Simulation summary

We ran HSE06 on SrTa2O6 (#162) and found that its mean atomic volume is 14.5 A^3/atom. Measurements on SrTa2O6 (Pnma) find a volume of 13.12 Å³/atom (diffraction). When Co3NiSi8 (#221) is calculated with WC, the mean atomic volume is 12.7 A^3/atom. When AlBNP (#25) (-1% biaxial strain in the (010) plane) is calculated with CHGNet 0.3.0 (machine-learned potential) (remark: doubtful: it relaxed to a cell whose proportions differ from the given one's by over 8%), the mean atomic volume is 11.6 A^3/atom. We ran MACE-MPA-0 (machine-learned potential) on Ba2SrMn2O8 (#166) (+0.75% biaxial strain in the (0001) plane) and found that its mean atomic volume is 15.7 A^3/atom. We ran PET-OMat-S (machine-learned potential) on RhMn (#166) (remark: not the ground state) and found that its mean atomic volume is 13.3 A^3/atom. Measurements on RhMn (Pm-3m) find a volume of 14.10 Å³/atom (diffraction). When BeMg4S5 (#119) is calculated with r2SCAN+rVV10, the mean atomic volume is 20.7 A^3/atom. We ran rSCAN on NaSbSe2 (#160) and found that its mean atomic volume is 26.3 A^3/atom. When Ge2P3N (#4) is calculated with LDA, the mean atomic volume is 15.7 A^3/atom. We ran PBEsol on InB5P4As2 (#156) and found that its mean atomic volume is 14.2 A^3/atom. When In2SnPb (F222) is calculated with MACE-MPA-0 (machine-learned potential), the mean atomic volume is 28.7 A^3/atom. We ran LDA+U on CdZnHg2STe3 (#38) and found that its mean atomic volume is 29.3 A^3/atom. When KRbO (#129) is calculated with HSE06, the mean atomic volume is 24.3 A^3/atom. We ran HSE06 on Y2Mn2CoRuGe4 (C222) and found that its mean atomic volume is 17.7 A^3/atom. When ordered RuGe0.25Si0.75 (#146) is calculated with r2SCAN, the mean atomic volume is 13.3 A^3/atom. We ran PBEsol on Rb2NbSeCl5 (#107) (at 2 GPa) and found that its mean atomic volume is 25.5 A^3/atom. When GeP (R3m) is calculated with r2SCAN+D3(BJ), the mean atomic volume is 21.7 A^3/atom. In experiments on GeP (C2/m), the volume is 20.75 Å³/atom (90 K, diffraction).